Calculated properties

formula & symmetry & functional & cell volume per atom [Å^3/atom] & experiment \\
\hline
BaLaTe$_{4}$ & C2/m, #12 & r²SCAN+rVV10 & 36.0 & - \\
KH$_{2}$PO$_{4}$ & P2/c, #13 & DFT-r2SCAN & 12.7 & KH2PO4 (Fdd2): volume 11.85 Å³/atom (diffraction) \\
La$_{5}$PtZn$_{4}$ & P4/mmm, #123 & DFT-r2SCAN & 26.1 & - \\
AgPd2Se4 & Fd-3m & DFT-r2SCAN & 22.2 & - \\
In2GeIBrCl2 & I4mm & r²SCAN+rVV10 & 31.7 & - \\
Sr$_{2}$Ir$_{3}$AuSb$_{4}$ & P-4m2, #115 & DFT-r2SCAN & 22.9 & - \\
Tl$_{2}$YPuS$_{4}$ & P2/m, #10 & r²SCAN+rVV10 & 26.4 & - \\
CaLa$_{2}$Ag & Immm, #71 & DFT-r2SCAN & 32.2 & - \\
SrPdInGa & R3m & DFT-r2SCAN & 24.9 & - \\
BaPtSn$_{2}$Si & I4mm, #107 & DFT-r2SCAN & 24.4 & - \\
AcB$_{2}$O$_{4}$I & P-1, #2 & DFT-r2SCAN & 16.2 & - \\
Y$_{2}$FeC & Immm, #71 & r²SCAN+rVV10 & 21.1 & - \\
Ag$_{6}$Au$_{2}$Al & C2/m, #12 & DFT-r2SCAN & 17.2 & - \\
TlH$_{2}$TeBr$_{8}$ & P-1, #2 & r²SCAN+rVV10 & 30.1 & - \\
Au$_{3}$InSn$_{2}$ & I4/mmm, #139 & DFT-r2SCAN & 23.0 & - \\
La2CuGe2 & C2/m & DFT-r2SCAN & 23.9 & - \\
Tl$_{3}$NpSn$_{2}$Se$_{6}$ & C2/m, #12 & r²SCAN+rVV10 & 28.9 & - \\
Ta$_{2}$NbSe$_{2}$S$_{4}$ & P3m1, #156 & r²SCAN+rVV10 & 21.2 & - \\
TiVZn$_{2}$ & P4/mmm, #123 & DFT-r2SCAN & 14.5 & - \\
KAg(SO4)2 & P-1 & DFT-r2SCAN & 14.2 & - \\
Ti$_{2}$MoIr & Fm-3m, #225 & DFT-r2SCAN & 15.0 & - \\
BaAu$_{2}$GaSn & P4/nmm, #129 & DFT-r2SCAN & 24.5 & - \\
La$_{3}$Au$_{9}$In$_{2}$ & Immm, #71 & DFT-r2SCAN & 22.5 & - \\
K$_{2}$PbTeO$_{6}$ & R3, #146 & DFT-r2SCAN & 16.2 & - \\
NiIr$_{7}$ & Fm-3m, #225 & DFT-r2SCAN & 13.9 & - \\
NiPt & Cmm2 & DFT-r2SCAN & 13.3 & - \\
BaSrY$_{4}$Cu$_{2}$O$_{10}$ & Pmc2$_{1}$, #26 & r²SCAN+U & 13.5 & - \\
Rb4AgAuP2 & C2/m & r²SCAN+rVV10 & 30.2 & - \\
antiperovskite MgCo$_{3}$C & Pm-3m, #221 & DFT-r2SCAN & 10.7 & - \\
Cs$_{3}$CoF$_{5}$ & I4/mcm, #140 & r²SCAN+U & 22.3 & - \\
Ir2HfSi & Cmcm & DFT-r2SCAN & 15.3 & - \\
CeCuIn & P-62m, #189 & DFT-r2SCAN & 22.6 & - \\